First-principles data

Q: What does rev-vdW-DF2 give for Ruddlesden–Popper K2SrTa2O7 (uniaxially strained by -2% along [110])?
A: The calculated smallest valence-to-conduction band gap at the same k-point is 2.737 eV.

Q: What does HSE06+D3 give for POF in No. 4 (uniaxially strained by +1.2% along [001])?
A: The calculated smallest valence-to-conduction band gap at the same k-point is 5.664 eV and the hole effective mass mh* harmonically averaged over directions is 1.220 mₑ.

Q: What does DFT-HSE06 give for CaTiP2O8 in C2/m (+1.2% biaxial strain in the (100) plane)?
A: The calculated smallest valence-to-conduction band gap at the same k-point is 4.073 eV and the median optical transition energy is 11.48 eV.

Q: What does PBE0-1/3 give for NaScAs2O7 in No. 5 (+2% (001) biaxial strain)?
A: The calculated smallest valence-to-conduction band gap at the same k-point is 7.335 eV.

Task: estimate the DSH result for Ruddlesden-Popper Ba2SnO4 in I4/mmm (+4.5% shear strain between [110] and [001]) (remark: doubtful: differences from other cells or methods may come from unequal k-meshes, smearings or other settings).
Answer: calculated smallest valence-to-conduction band gap at the same k-point 5.942 eV

Q: What does DFT-PBEsol give for an isolated sheet of ScGeBiTe4 (+1.5% in-plane biaxial strain)?
A: The calculated smallest valence-to-conduction band gap at the same k-point is 0.857 eV.

Task: estimate the rev-vdW-DF2 result for O2BrF in No. 9.
Answer: calculated smallest valence-to-conduction band gap at the same k-point 2.527 eV

Task: estimate the DFT-HSE06 result for PbCdSe2 in No. 12 (cell parameters taken from PbHgSe2).
Answer: calculated smallest valence-to-conduction band gap at the same k-point 1.701 eV

Task: estimate the DFT (LDA) result for Sr3Mg2Li2As4 in No. 164.
Answer: calculated smallest valence-to-conduction band gap at the same k-point 1.151 eV

Task: estimate the QSGW result for cotunnite HfO2 (uniaxially strained by +2% along [010]).
Answer: calculated smallest valence-to-conduction band gap at the same k-point 5.964 eV and median optical transition energy 11.36 eV
Experimentally, unstrained HfO2 (monoclinic, P21/c) has a smallest direct gap of 5.61 eV (powder, 300 K, diffuse reflectance).

Task: estimate the M06-SX result for AsS2 in C2/m.
Answer: calculated smallest valence-to-conduction band gap at the same k-point 2.422 eV

Q: What does DFT-HSE06 give for AgIn2PSe2 in No. 119?
A: The calculated smallest valence-to-conduction band gap at the same k-point is 0.852 eV.